DFT results

## CuNb13O33 in C2/m, +4.5% biaxial strain in the (100) plane
HSE results
theoretical band-gap energy: 2.12 eV

## Ag2ZnAlTe4 in C2
r²SCAN results
near-Fermi-level density of states (DOS, window half-width ≈ 0.4 eV): 0.516 states/eV per atom

## MgGeO3 in R3, rhombohedral, R3-ordered, unlike-pair fraction 88%
rigid-ion Morse (force field) results
atomic volume: 9.7 A^3/atom
measured: MgGeO3 (C2/c): volume 10.88 Å³/atom (293 K, diffraction)

## Co2Ni3 in I4/mmm, on the lattice of Rh2Ni3
WC results
near-Fermi-level density of states (DOS, window half-width ≈ 0.2 eV): 1.330 states/eV per atom
spin polarization around the Fermi energy: -76.25 %
maximum local spin moment: 1.875 Bohr magnetons

## C15 NbCo2, -3% axial strain in the [001] direction
r²SCAN results
D_calc: 9.535 g/cm3
avg. NN distance rNN: 2.458 Å
shortest center-to-vertex distance in the Co coordination polyhedron: 2.335 Å
longest center-to-vertex distance in the Co coordination polyhedron: 2.382 Å
avg. transverse strain εT: 0.998 %

## Ti4IrRh3As4 in P-43m, cubic, cell parameters taken from Hf4IrRh3As4
DFT-LDA results
hole effective mass (harmonic mean over directions): 0.500 m₀

## Sc6NiPt3Cu6 in P-6, hexagonal
HSE results
theoretical band-gap energy: 0.00 eV

## NiMgAs in F-43m, cubic, cell parameters taken from NiZnAs
GGA-PBEsol results
magnetic moment: 0.00 μB/atom